Simulation summary

TaNbMo (space group P3m1) by optB88-vdW => formation energy -0.09 eV per atom
TiWCo<sub>4</sub> (space group F-43m) by PBEsol => formation energy -0.16 eV per atom
Cs<sub>2</sub>CuScCl<sub>6</sub> (space group P-3m1) by PBE => formation energy -2.00 eV per atom
RuNiCu (space group Fmm2) by PBE => formation energy 0.29 eV per atom
gamma-Si3N4 (space group Fd-3m) by r²SCAN => formation energy -1.12 eV per atom; vs measured: formation enthalpy -776 kJ/mol (powder, oxide melt drop solution calorimetry)
BaSnZr<sub>2</sub>O<sub>6</sub> (space group Amm2) by BLYP => formation energy -3.07 eV per atom
nevskite (BiSe) by PET-OMat-S+D3(BJ) (machine-learned potential) => formation energy -0.32 eV per atom; vs measured: formation enthalpy -0.228 eV/atom (298.15 K, solution calorimetry)
NbAl (space group Cmme) by PET-OMat-S (machine-learned potential) => formation energy -0.10 eV per atom
AgCdSb (space group F-43m) by PET-OMat-S (machine-learned potential) => formation energy 0.01 eV per atom
ordered Hg<sub>0.2</sub>Zn<sub>0.8</sub>Te (space group I-4) by vdW-DF-cx (remark: doubtful: it includes the strain energy of another functional's geometry) => formation energy -0.32 eV per atom
ZrPt<sub>3</sub>SSe<sub>7</sub> (space group P3m1) by PET-OMat-S (machine-learned potential) (remark: doubtful: it includes the strain energy of another functional's geometry) => formation energy -0.64 eV per atom
Zn<sub>4</sub>C<sub>3</sub> (space group R-3m) by PBE => formation energy 1.14 eV per atom
ordered Mg<sub>0.5</sub>Zn<sub>0.5</sub>F<sub>2</sub> (space group Cmmm) by PBEsol+D3(BJ) => formation energy -2.90 eV per atom
ordered KCl<sub>0.8</sub>Br<sub>0.2</sub> (space group R-3m) by PBE => formation energy -2.00 eV per atom
PtPdNi2Si4 (space group Pm) by PBEsol => formation energy -0.61 eV per atom
Mn3Cu3Sn2 (space group P4mm) by PBEsol => formation energy 0.10 eV per atom